DFT results

Calculations on rhombohedral Co1 Os3 Si4 (R3, no. 146) with r2SCAN meta-GGA (remark: the magnetic order is undecided) yield a maximum magnetic moment on an individual atom of 1.04 Bohr magnetons, a magnetization of 0.11 T, an abs(P(E_F)) of 91 % and an energy by which FM order is favored over the best competing order of 4 meV per magnetic atom.
With r2SCAN meta-GGA, we obtain for Zr8ZnAl5 (Cmmm) an E_f of -0.48 eV per atom.
With band alignment (HSE06, as a correction to r2SCAN+rVV10), we obtain for orthorhombic ordered AlAs0.5P0.5(100) surface (Pna21, no. 33) (against: water) a CBM energy above the H⁺/H₂ level at pH 7 (HSE06) of 0.63 eV, a HSE06 driving force for water oxidation at pH 7 of 0.66 eV and a minimum HSE06 band-edge margin of the lowest-energy surface for straddling the water redox potentials at neutral pH of 0.63 eV.
With r2SCAN meta-GGA, we obtain for α-magnesium nitride(111) surface a surface formation energy of 1.24 J/m^2.
With r2SCAN meta-GGA, we obtain for BaYHO2 (P4/mmm) an elastic shear modulus of 59 GPa and an elastic modulus of 146 GPa.
Calculations on rhombohedral Li1 Pd3 Rh1 Zn3 (R-3m, no. 166) with r2SCAN meta-GGA yield a magnetic moment per atom of 0.00 μB/atom.
Calculations on orthorhombic Mo1 O4 Ta1 (Cmmm, no. 65) with r2SCAN+U yield a bulk modulus B_0 of 228 GPa.
Calculations on tetragonal Ce3 O8 Pd2(112) surface (I4/mmm, no. 139) with the study of adsorption in HSE06+D4 (starting from r2SCAN's structures) yield an adsorption energy E_ads of H2O calculated using HSE06 with the D4 dispersion correction of -1.53 eV, an adsorption energy E_ads of NH3 calculated using HSE06 with the D4 dispersion correction of -2.01 eV and an E_ads(H2O) − E_ads(NH3) (HSE06+D4) of 0.48 eV.
With r2SCAN+rVV10, we obtain for tetragonal Cs1 Rh14 Te2 (P4/mmm, no. 123) an atomic volume of 17.3 Å3/atom.
Calculations on trigonal Cd1 I1 (P-3m1, no. 164) with HSE06 hybrid DFT yield a calculated VBM–CBM gap of 2.55 eV.
With r2SCAN+rVV10, we obtain for rhombohedral Bi2 Se4 Sr1 (R-3m, no. 166) an E_f of -0.96 eV per atom.
Calculations on Tl2MoO6 (P2/c) with HSE06 hybrid DFT yield a calculated smallest valence-to-conduction band separation at the same k-point of 2.80 eV.
With r2SCAN meta-GGA, we obtain for triclinic As3 Ir1 Ni3 Se5(010) surface (P1, no. 1) (non-spin-polarized) a surface formation energy of 0.47 J/m^2.
Calculations on Bi2ZnO4 (P42/mbc) with r2SCAN meta-GGA yield an E_f of -1.34 eV per atom.
Calculations on rock-salt scandium monocarbide with r2SCAN meta-GGA yield an E_f of -0.25 eV per atom.
Calculations on rhombohedral O3 Ti1 V1(01-15) surface (R-3, no. 148) with r2SCAN meta-GGA yield a surface formation energy of 1.53 J/m^2.
Calculations on orthorhombic SiS2 (Ibam) with r2SCAN+rVV10 yield a mass density of 2.10 g/cc, a ΔE vs. competing phases of 7 meV atom⁻¹ and a cohesive energy of the solid of 4.40 eV per atom. As measured, SiS2 (Ibam) has a density of 2020 kg/m³ (298 K) and a cohesive energy of 4.21 eV per atom (heats of formation).
Calculations on tetragonal ordered Mg0.5Hg0.5SiP2 (I-4, no. 82) with r2SCAN meta-GGA yield a bulk modulus B_0 of 82 GPa.
With r2SCAN+rVV10, we obtain for monoclinic N6 Pb2 Sr7 Ta2 (C2/c, no. 15) an atomic volume of 25.4 Å3/atom.
With HSE06 hybrid DFT, we obtain for ZnTe (F-43m) a calculated smallest valence-to-conduction band separation at the same k-point of 2.30 eV. Experiment gives it a band gap of 2.26 eV.
Calculations on tetragonal Fe1 Rh2 Zn1 (I4/mmm, no. 139) with r2SCAN meta-GGA yield an atomic volume of 13.3 Å3/atom.
Calculations on trigonal Ag (silver) (P-3m1, no. 164) with r2SCAN+rVV10 yield a mass density of 10.11 g/cc, a ΔE vs. competing phases of 77 meV atom⁻¹, a cohesive energy of the solid of 3.09 eV per atom and a total DOS at the Fermi energy of 0.26 per eV per atom. As measured, Ag (Fm-3m) has a density of 10.5 g/cm³ (bulk). As measured, Ag (fcc, Fm-3m) has a cohesive energy of 284.6 kJ/mol.
With G0W0@r2SCAN (with r2SCAN's spin-orbit coupling added), we obtain for rhombohedral Br6 Ga2 Sr1 (R3, no. 146) a calculated spin-orbit-corrected G0W0 minimum direct gap of 5.41 eV and a calculated minimum direct gap minus fundamental gap from G0W0 with spin-orbit coupling of 0.03 eV.
With evGW0 from r2SCAN, we obtain for MgZnS2 (Pna21) a smallest direct gap from eigenvalue self-consistent GW0 of 4.86 eV.
Calculations on triclinic ordered CaGe0.75Si0.25B2O6 (P-1, no. 2) with r2SCAN meta-GGA yield a bulk modulus B_0 of 145 GPa.
Calculations on orthorhombic Cs1 O5 Pd1 Rb1 Te1 (Pmmn, no. 59) with r2SCAN meta-GGA yield a mass density of 5.80 g/cc and a cohesive energy of the solid of 3.72 eV per atom.
Calculations on monoclinic As2 Fe1 Mo1 (P21/m, no. 11) with r2SCAN meta-GGA yield an atomic volume of 15.6 Å3/atom.
With r2SCAN+D4, we obtain for trigonal Sc1 Se2 (P-3m1, no. 164) an E_f of -1.38 eV per atom.
Calculations on the (001) surface of TaAg6Al2 (I4/mmm) with r2SCAN meta-GGA yield a work function φ of 4.15 eV.
Calculations on monoclinic F8 S1(11-3) surface (C2/c, no. 15) with r2SCAN+rVV10 yield a surface formation energy of 0.09 J/m^2.
With BEEF-vdW, on RPBE's structures, we obtain for tetragonal Mg1 Pt2 Sn3(101) surface (P-4m2, no. 115) (slab: large) an adsorption energy ΔE_O calculated with the BEEF-vdW functional of 0.40 eV, an E_ads of CO (BEEF-vdW) of -0.83 eV and a BEEF-vdW adsorption energy of O relative to that of CO of 1.23 eV.
Calculations on Gd2YHO3ClF (P-3m1) with r2SCAN+rVV10 yield a magnetic moment per atom of 0.00 μB/atom.